compound, symmetry, functional, volume [Å³/atom], observed
Ba7W4O19, No. 12, r2SCANh, 14.8, -
CaCdSe2, No. 129, HSEsol, 23.8, -
In3SnO6, No. 148, HSE06, 13.4, -
gamma-Ca2SiO4, No. 62, r2SCAN, 13.7, volume = 13.72 Å³/atom (diffraction)
Sm4N2S3, No. 12, r2SCAN, 22.8, volume = 22.37 Å³/atom (diffraction)
Ta7W5, No. 65, r2SCAN, 17.0, -
BeAl2O4, Pnma, r2SCANh, 8.1, volume = 8.14 Å³/atom (diffraction)
AcPd2Bi2, No. 11, r2SCAN+rVV10, 25.3, -
Ta2NiAs, No. 11, PBEsol, 15.0, -
Ag2HgSnTe2Se2, No. 5, r2SCAN+rVV10, 30.4, -
alpha-quartz BeF2, -, r2SCAN+U, 10.8, "volume = 11.21 Å³/atom (100 K, diffraction)"
Ca4CdTl3, No. 139, r2SCAN, 28.4, -
wurtz-stannite Cu2CdSiSe4, -, r2SCAN+rVV10, 22.1, -
delafossite CuAlO2, No. 166, r2SCAN, 9.9, volume = 10.04 Å³/atom (diffraction)
Ca30FeVO32, P4/mmm, r2SCAN+U, 13.5, -
Zr2CO, No. 166, r2SCAN, 12.7, -
rhombohedral Sb2Se3, R-3m, r2SCAN+D4, 27.4, Sb2Se3 (Pnma): volume = 26.92 Å³/atom (diffraction)
Mg3ZnSe4, Pmn21, r2SCANh, 25.4, -
Y3Cu3Sb4, No. 220, r2SCAN, 21.9, -
YAlCO, No. 166, r2SCAN+rVV10, 13.0, -
Nb4SiSb2, I4/mcm, r2SCAN+rVV10, 19.0, -
PrGaTe2, No. 26, r2SCAN+rVV10, 30.4, -
GeSe2, No. 164, optB88-vdW, 23.5, -
Sr3Sc4O9, No. 146, r2SCAN, 13.7, -